Simulation summary

1. MoRe (R-3m), (10-10) surface, 4.0 Å film: GGA-PBE electron work function 4.2 eV
2. cubic CsPbCl3 (Pm-3m): r²SCAN lattice parameter a 5.673 angstrom, density ρ 4.060 g/cm^3, average distance from each atom to its closest neighbor 3.072 angstrom, mean Pb–neighbor distance (6 nearest neighbors) 2.837 angstrom; vs experiment: a = 5.605 Å (diffraction), density 4.168 g/cm³ (cubic perovskite, 323 K, X-ray density)
3. Sn₅S₉Se (No. 8), isolated sheet, 2 layers: DFT-LDA (remark: doubtful) valence band maximum below the vacuum level 6.5 eV
4. Sn₂S₃Se (No. 11), isolated sheet, 2 layers: r2SCAN+D3(BJ) electron affinity 5.2 eV